DFT results

According to r²SCAN, SrIr2Si2 (I4/mmm) has a volume of 17.9 Å³/atom.
According to r²SCAN, Y3PdC (Cmcm, No. 63) has a volume of 22.0 Å³/atom.
According to r²SCAN, ordered Mg0.8Zn0.2PtGe (I-4m2, No. 119) has a volume of 18.1 Å³/atom.
According to GGA-PBE, NaLiYbIn4 (P-6m2, No. 187) has a volume of 25.3 Å³/atom.
At the r²SCAN level, InTiTaO6 (P21/c) shows a volume of 11.5 Å³/atom.
At the r²SCAN level, CaAgAs (P-62m, No. 189) shows a volume of 21.4 Å³/atom. In experiments on it, the volume is 21.32 Å³/atom (diffraction).
At the r2SCAN+rVV10 level, Rb2TeBr4 (P4/mmm, No. 123) shows a volume of 38.2 Å³/atom.
At the r²SCAN level, Ca3In2N4 (Pnnm) shows a volume of 15.4 Å³/atom.
At the r²SCAN level, monoclinic sodium hexachlorozirconate shows a volume of 25.6 Å³/atom.
According to r²SCAN, Ru3Al2Si2 (I4/mmm, No. 139) has a volume of 12.9 Å³/atom.
At the r²SCAN level, AgFeSe2 (Pna21, No. 33) shows a volume of 24.1 Å³/atom.
According to r2SCAN+D4, ThTe2BrCl (P-1, No. 2) has a volume of 34.8 Å³/atom.
According to GGA-PBEsol, ThRhIn (P-62m, No. 189) has a volume of 21.9 Å³/atom.
According to r²SCAN, Sr7Ag2Al12O24 (R3m, No. 160) has a volume of 18.9 Å³/atom.
At the r²SCAN level, LuFe2B2 (I4/mmm, No. 139) (no spin) shows a volume of 11.4 Å³/atom.
At the r2SCAN+rVV10 level, Ta3TeSe5 (P3m1) shows a volume of 23.1 Å³/atom.
According to r2SCAN+rVV10, NaYI3 (P6322, No. 182) has a volume of 37.1 Å³/atom.
According to r²SCAN, Li3Pb (Fm-3m, No. 225) has a volume of 18.5 Å³/atom. When Li3Pb (Fm-3m) is measured, the volume is 18.69 Å³/atom (diffraction).
At the r²SCAN level, LiLaCd2 (Fm-3m) shows a volume of 25.4 Å³/atom.
At the r²SCAN level, YbPdAl (Cmcm, No. 63) shows a volume of 19.8 Å³/atom.
According to r²SCAN, CoRuBe2 (Fm-3m, No. 225) has a volume of 9.9 Å³/atom.
According to r²SCAN, Ag2HgAl2Se5 (C2) has a volume of 25.5 Å³/atom.
At the GGA-PBE level, NaTl3F4 (R-3m, No. 166) shows a volume of 20.2 Å³/atom.
At the r2SCAN+rVV10 level, Cs3Sn2Br7 (I4/mmm) shows a volume of 40.5 Å³/atom.